First-principles data

crystal  space group  case  method  remark  result  experimental value
WMo2NbTe8  Pm  -  PBE+D3(BJ)  -  mean distance from the Nb site to its 8 nearest neighbours 2.820 Å  -
Cu4NBr  P-43m  -  DFT-PBEsol  -  lowest optical phonon at the zone centre (negative if imaginary) -35.81 cm⁻¹  -
HfZrO4 (HZO)  #14  -  DFT-PBEsol  -  energy relative to the R-3m structure 9.52 meV/atom  -
Pb2HgSTe2  P3m1  -  DFT-PBEsol  -  energy of formation -0.17 eV per atom  -
Sn2Hg2Ca3Sr  #115  ε_[001] = +1.5%, uniaxial  DFT-PBE  -  volume 29.9 Å³ per atom  -
MgH4As2O8  #2  -  DFT-PBEsol  doubtful  hole mass (harmonic mean over directions) 4.022 m_e  -
BaSrZrSnO6  F-43m  -  rVV10  -  volume 14.6 Å³ per atom  -
Hf6V8Fe8Si7  Fm-3m  -  DFT-PBE  -  calculated gap between filled and empty bands at the mesh's k-points, which can be wider than the band gap (0 if under 0.1 eV) 0.00 eV  -
L12 AgCu3  #221  (001) plane strained biaxially by -1%  PET-OMat-S (machine-learned potential)  -  energy relative to the unstrained cell 0.887 meV/atom; mean in-plane stress, positive in tension -1.106 GPa  -
MoWTe4  #187  -  PBEsol+D3(BJ)  -  bulk modulus 65 GPa  -
In5GaSb6  C2/m  at 1 GPa  DFT-PBEsol  doubtful  density of states within about 0.4 eV of the Fermi level 0.534 states/eV per atom  -
W5Ta  Cmmm  -  EAM (force field)  -  bulk modulus 287 GPa  -
D023 Pd3Mn  -  ferromagnetic  DFT-PBE  -  volume 15.1 Å³ per atom  Pd3Mn (I4/mmm): volume 14.83 Å³/atom (diffraction)
Pt3PdSi2  Amm2  -  DFT-PBEsol  -  calculated band gap 0.00 eV  -
body-centered cubic tungsten  -  -  DFT (LDA)  -  bulk modulus 337 GPa  bulk modulus 308 GPa (bcc)
SnSe2 (tin(IV) selenide)  #186  lattice parameters set to SnS2 values  DFT (LDA)  -  elastic constant C44 27.65 GPa  -